Computed values

When ZrTi2Pt3Si3 (P3m1) is calculated with DFT (PBEsol), the calculated smallest direct gap is 1.373 eV.
When gamma′-GaSe (R-3m) is calculated with PBEsol+D3(BJ), the calculated smallest direct gap is 0.645 eV. When GaSe (hexagonal layered) is measured, the smallest direct gap is 2.2 eV.
When the (001) surface plane of CsInBr2 (C2/c) (film thickness 16.7 Å) is calculated with mTASK, the calculated smallest direct gap is 4.315 eV.
We ran HISS on the (010) surface plane of Pb2HgS2I2 (C2/m) (film thickness 4.4 Å) and found that its calculated smallest direct gap is 3.549 eV.
We ran HISS on the (11-20) surface plane of Na6AsBi (P-6m2) (film thickness 5.2 Å) and found that its calculated smallest direct gap is 0.834 eV.
When B-Ta2O5 is calculated with hybrid DFT (HSE06), the calculated smallest direct gap is 4.840 eV. Experimentally, Ta2O5 (Amm2) has a band gap of 4.0 eV (powder, diffuse reflectance).
We ran hybrid DFT (HSE06) on Cd3SSe2 (Cc) and found that its calculated smallest direct gap is 1.638 eV.
When the (100) surface plane of Li2RaGeSe4 (I-42m) (film thickness 7.0 Å) is calculated with hybrid DFT (HSE06), the calculated smallest direct gap is 3.073 eV.
We ran HSE06@PBE on the (001) surface plane of scheelite-type CaMoO4 (film thickness 5.7 Å) and found that its calculated smallest direct gap is 5.511 eV. In experiments on bulk CaMoO4 (I41/a), the band gap is 3.87 eV (powder, optical band gap).
We ran PBEsol+D3(BJ) on the (100) surface plane of In2AlAsSb2 (I-4m2) (film thickness 4.4 Å) and found that its calculated smallest direct gap is 1.063 eV.
We ran hybrid DFT (HSE06) on a (100) slab of Ba2MgF6 (thickness: approx. 8 Å, indexing: ordered cell, substitution: Br for outermost F) and found that its calculated smallest direct gap is 5.488 eV.
We ran MS-PBEl on the (010) surface plane of ordered Cd0.5Zn0.5S0.5Se0.5 (Pm) (film thickness 18.1 Å) and found that its calculated smallest direct gap is 1.813 eV. Experimentally, Cd0.5Zn0.5S0.5Se0.5 (wurtzite, P63mc) has a band gap of 2.43 eV (film, 300 K, optical transmission).
When the (010) surface plane of ordered Cd0.8Hg0.2S0.6Se0.4 (Imm2) (film thickness 10.5 Å) is calculated with hybrid DFT (HSE06), the calculated smallest direct gap is 2.012 eV.
When the (11-20) surface plane of ordered Cd0.25Hg0.75S0.5Te0.5 (R3m) (film thickness 6.6 Å) is calculated with HISS, the calculated smallest direct gap is 1.946 eV.
We ran DFT (r2SCAN) on the (11-20) surface of LaSnSbO6 (P312) (5.3 Å film) and found that its calculated smallest direct gap is 2.910 eV.
We ran r²SCAN+rVV10 on a sheet of ZrSSe (P2/m) (1 layer) and found that its calculated smallest direct gap is 1.004 eV.
When Mg2CuInS4 (I-42m) is calculated with HSEsol, the calculated smallest direct gap is 2.379 eV and the hole mass (harmonic mean over directions) is 0.668 m_e.
We ran DFT (r2SCAN) on the (110) surface plane of Ba3Pd2Ge4 (C2/m) (film thickness 4.0 Å) (remark: doubtful: the gap is so narrow that the bands may be crossed or inverted) and found that its calculated smallest direct gap is 0.048 eV.
When a nanosheet of Sb6SSe3Te5 (Cm) (N = 2 layers) is calculated with DFT-LDA, the calculated smallest direct gap is 0.369 eV.
When HfSSe (Cm) is calculated with rVV10, the calculated smallest direct gap is 0.739 eV.
We ran r²SCAN+rVV10 on BeTlBr3 (C2/m) and found that its calculated smallest direct gap is 3.948 eV.
When the (11-20) surface plane of ordered Mg0.8Cd0.2Te (R3m) (film thickness 6.8 Å) is calculated with DFT (PBEsol), the calculated smallest direct gap is 2.157 eV.
We ran HISS+SOC on the (010) surface plane of SrMg2O3 (Immm) (film thickness 8.3 Å) and found that its calculated smallest direct gap is 4.711 eV.
When the (100) surface of In2Ga2BAs5 (I-4m2) (4.0 Å film) is calculated with HISS, the calculated smallest direct gap is 1.470 eV.
We ran MS2 on the (110) surface plane of chalcopyrite BeGeAs2 (film thickness 3.8 Å) and found that its calculated smallest direct gap is 1.520 eV.
When the (100) surface plane of Ca2Pb (Pnma) (film thickness 18.4 Å) is calculated with hybrid DFT (HSE06), the calculated smallest direct gap is 0.729 eV. Measurements on bulk Ca2Pb (Pnma) find a band gap of 0.45 eV (approximate).
When MgLuAlO4 (R3m) is calculated with BEEF-vdW, the calculated smallest direct gap is 4.134 eV.
When RaZnPF (P4/nmm) is calculated with DFT (r2SCAN), the calculated smallest direct gap is 0.601 eV.
When the (100) surface plane of Tl2PtCl5Br (I4mm) (film thickness 10.4 Å) is calculated with r²SCAN+rVV10, the calculated smallest direct gap is 1.660 eV.
When the (100) surface of BeAg2SnSe4 (I-4) (8.8 Å film) is calculated with hybrid DFT (HSE06), the calculated smallest direct gap is 1.767 eV.
We ran hybrid DFT (HSE06) on the (100) surface plane of KCaAs (P4/nmm) (film thickness 12.7 Å) and found that its calculated smallest direct gap is 1.596 eV.
We ran HISS on the (11-20) surface of RbSnInCl6 (P312) (3.5 Å film) and found that its calculated smallest direct gap is 4.287 eV.